Calculations on NaAg2TlSe2 (space group P-3m1) with PET-OMat-S (machine-learned potential) yield an elastic modulus C44 of 10.44 GPa, a ν_VRH of 0.323, a longitudinal sound velocity vl (polycrystalline) of 2.683 km s⁻¹, a S-wave velocity of the polycrystalline material of 1.372 km s⁻¹ and a ΘD (elastic) of 155.9 K.
With EAM (force field), we obtain for TiPdAl (space group P63/mmc) an elastic modulus C44 of 12.93 GPa, a ν_VRH of 0.372, a longitudinal sound velocity vl (polycrystalline) of 4.638 km s⁻¹, a S-wave velocity of the polycrystalline material of 2.091 km s⁻¹ and a ΘD (elastic) of 273.1 K.
With PET-OMat-S (machine-learned potential), we obtain for Rh4NiAl5 (space group P4/mmm) an elastic modulus C44 of 108.2 GPa, a ν_VRH of 0.299, a longitudinal sound velocity vl (polycrystalline) of 6.239 km s⁻¹, a S-wave velocity of the polycrystalline material of 3.343 km s⁻¹ and a ΘD (elastic) of 470.0 K.
Calculations on MgIn2S3 (space group P-3m1) with PET-OMat-S (machine-learned potential) yield an elastic modulus C44 of 25.00 GPa, a ν_VRH of 0.302, a longitudinal sound velocity vl (polycrystalline) of 4.583 km s⁻¹, a S-wave velocity of the polycrystalline material of 2.439 km s⁻¹ and a ΘD (elastic) of 292.7 K.
With SevenNet-l3i5 (machine-learned potential), we obtain for Ru3PtGa4 (space group R-3m) an elastic modulus C44 of 27.28 GPa, a ν_VRH of 0.439, a longitudinal sound velocity vl (polycrystalline) of 4.480 km s⁻¹, a S-wave velocity of the polycrystalline material of 1.476 km s⁻¹ and a ΘD (elastic) of 206.4 K.
With PET-OMat-S (machine-learned potential), we obtain for CsWSO6 (space group P312) an elastic modulus C44 of 12.43 GPa, a ν_VRH of 0.333, a longitudinal sound velocity vl (polycrystalline) of 4.334 km s⁻¹, a S-wave velocity of the polycrystalline material of 2.167 km s⁻¹ and a ΘD (elastic) of 284.9 K.
With PBEsol, we obtain for La3ScPt4 (space group P4/mmm) an elastic modulus C44 of 18.41 GPa, a ν_VRH of 0.403, a longitudinal sound velocity vl (polycrystalline) of 3.375 km s⁻¹, a S-wave velocity of the polycrystalline material of 1.362 km s⁻¹ and a ΘD (elastic) of 164.6 K.
With MACE-MPA-0 (machine-learned potential), we obtain for Nb8Si (space group I4/mmm) (remark: doubtful: the cell is unstable against strain in DFT) an elastic modulus C44 of 32.71 GPa, a ν_VRH of 0.416, a longitudinal sound velocity vl (polycrystalline) of 5.221 km s⁻¹, a S-wave velocity of the polycrystalline material of 1.978 km s⁻¹ and a ΘD (elastic) of 257.1 K.
With PET-OMAD-S (machine-learned potential), we obtain for Sn6GeSi3 (space group R3m) an elastic modulus C44 of 14.09 GPa, a ν_VRH of 0.333, a theoretical Vickers hardness (Hv, empirical model) of 2.877 GPa, a longitudinal sound velocity vl (polycrystalline) of 3.883 km s⁻¹, a S-wave velocity of the polycrystalline material of 1.944 km s⁻¹ and a ΘD (elastic) of 212.2 K.
Calculations on BaCo3Ni2 (space group P6/mmm) with PET-OMat-S (machine-learned potential) yield an elastic modulus C44 of 36.37 GPa, a ν_VRH of 0.396, a longitudinal sound velocity vl (polycrystalline) of 3.712 km s⁻¹, a S-wave velocity of the polycrystalline material of 1.543 km s⁻¹ and a ΘD (elastic) of 208.5 K.
Calculations on H4SnNBr3 (space group R3) with MACE-MPA-0 (machine-learned potential) yield an elastic modulus C44 of 3.62 GPa, a ν_VRH of 0.343, a longitudinal sound velocity vl (polycrystalline) of 2.287 km s⁻¹, a S-wave velocity of the polycrystalline material of 1.118 km s⁻¹ and a ΘD (elastic) of 130.9 K.
Calculations on SnGe8Si3 (space group P3m1) with PET-MAD-S 1.6 (machine-learned potential) yield an elastic modulus C44 of 32.80 GPa, a ν_VRH of 0.248, a theoretical Vickers hardness (Hv, empirical model) of 5.979 GPa, a longitudinal sound velocity vl (polycrystalline) of 5.020 km s⁻¹, a S-wave velocity of the polycrystalline material of 2.907 km s⁻¹ and a ΘD (elastic) of 337.0 K.
With SevenNet-l3i5 (machine-learned potential), we obtain for UPS (space group P4/nmm) an elastic modulus C44 of 45.17 GPa, a ν_VRH of 0.223, a longitudinal sound velocity vl (polycrystalline) of 4.165 km s⁻¹, a S-wave velocity of the polycrystalline material of 2.487 km s⁻¹ and a ΘD (elastic) of 308.5 K. In the lab, it shows a Debye temperature of 267 K (single crystal, calorimetric, low-temperature heat capacity).
With PET-OMat-S (machine-learned potential), we obtain for LiYbAu2P2 (space group P-3m1) an elastic modulus C44 of 5.77 GPa, a ν_VRH of 0.368, a longitudinal sound velocity vl (polycrystalline) of 2.890 km s⁻¹, a S-wave velocity of the polycrystalline material of 1.322 km s⁻¹ and a ΘD (elastic) of 168.1 K.
Calculations on ordered Hg0.25Mg0.75S0.25Te0.75 (space group R3m) with MACE-MPA-0 (machine-learned potential) yield an elastic modulus C44 of 12.10 GPa, a ν_VRH of 0.334, a longitudinal sound velocity vl (polycrystalline) of 3.561 km s⁻¹, a S-wave velocity of the polycrystalline material of 1.778 km s⁻¹ and a ΘD (elastic) of 186.4 K.
With SevenNet-l3i5 (machine-learned potential), we obtain for CdAlAsTe (space group R3m) (on the lattice of CdAlSbTe) an elastic modulus C44 of 14.73 GPa, a ν_VRH of 0.209, a longitudinal sound velocity vl (polycrystalline) of 3.244 km s⁻¹, a S-wave velocity of the polycrystalline material of 1.968 km s⁻¹ and a ΘD (elastic) of 202.0 K.